Simulation summary

MACE-MPA-0 (machine-learned potential) predicts that the yttrium tantalum niobium oxide Y<sub>2</sub>TaNbO<sub>8</sub> [C2] has a bulk modulus of 141 GPa. GGA-PBE gives the palladium platinum telluride PdPtTe<sub>2</sub> [P-3m1] a bulk modulus of 103 GPa. PET-OMat-S (machine-learned potential) predicts that the lead aluminum niobium oxide Pb<sub>2</sub>AlNbO<sub>6</sub> [P4/mmm] has a bulk modulus of 168 GPa. GGA-PBE predicts that Heusler Ru<sub>2</sub>AlTi has a bulk modulus of 211 GPa. PET-OMAD-S (machine-learned potential) gives cubic perovskite BaNbO3 [Pm-3m] a bulk modulus of 178 GPa. PET-MAD-S 1.6 (machine-learned potential) gives Sn<sub>2</sub>GePb [P-4m2] a bulk modulus of 43 GPa. SevenNet-0 (machine-learned potential) gives the zirconium hafnium silicide ZrHfSi<sub>4</sub> [C2/m] a bulk modulus of 146 GPa. PET-OMAD-S (machine-learned potential) predicts that NbGeCSi [P3m1] has a bulk modulus of 122 GPa. GFN1-xTB (tight binding) predicts that Ag<sub>3</sub>IBr<sub>2</sub> [P-3m1] has a bulk modulus of 55 GPa. Experiment gives ZnO (Fm-3m) a bulk modulus of 202.5 GPa (powder, 300 K, high-pressure X-ray diffraction). MACE-MPA-0+D3(BJ) (machine-learned potential) predicts that B1 zinc oxide has a bulk modulus of 195 GPa. MACE-MPA-0 (machine-learned potential) gives PbGe [F-43m] a bulk modulus of 30 GPa. Experiment gives unstrained MgF2 (rutile, P42/mnm) a bulk modulus of 101.6 GPa (isothermal, ultrasonic). GGA-PBEsol gives rutile MgF2 [P42/mnm] (on the lattice of CoF2) a bulk modulus of 86 GPa. SevenNet-l3i5 (machine-learned potential) predicts that MoV<sub>2</sub>TaCN<sub>3</sub> [P3m1] has a bulk modulus of 307 GPa. In the lab, AlAs (F-43m) shows a bulk modulus of 74 GPa (X-ray diffraction in a diamond anvil cell). r2SCAN meta-GGA gives rock-salt aluminum arsenide [Fm-3m] a bulk modulus of 90 GPa. MACE-MPA-0 (machine-learned potential) gives the magnesium cobalt nickel carbide Mg<sub>2</sub>Co<sub>3</sub>Ni<sub>3</sub>C<sub>2</sub> [Pmmm] a bulk modulus of 153 GPa. PET-OMat-S (machine-learned potential) predicts that scandium phosphide [Fm-3m] has a bulk modulus of 91 GPa. PET-MAD-S 1.6 (machine-learned potential) predicts that Mg<sub>2</sub>K<sub>2</sub>PSb [P3m1] has a bulk modulus of 23 GPa. PET-MAD-S 1.6 (machine-learned potential) gives Li2ZnAl [Fm-3m] a bulk modulus of 39 GPa. PET-OMat-S (machine-learned potential) predicts that Hg3Zn5Se8 [P3m1] has a bulk modulus of 49 GPa. PET-OMAD-S (machine-learned potential) gives the sodium silver indium phosphide Na<sub>2</sub>AgInP<sub>2</sub> [P-4m2] a bulk modulus of 43 GPa. GGA-PBE gives ZrPtSn [F-43m] a bulk modulus of 134 GPa. optB88-vdW predicts that 2H-tungsten ditelluride [P6<sub>3</sub>/mmc] has a bulk modulus of 37 GPa. PET-OMat-S (machine-learned potential) gives Al<sub>3</sub>AsSb<sub>2</sub> [Cc] a bulk modulus of 54 GPa. PET-OMAD-S (machine-learned potential) predicts that Al<sub>2</sub>In<sub>3</sub>P<sub>4</sub>Sb [Cm] has a bulk modulus of 64 GPa.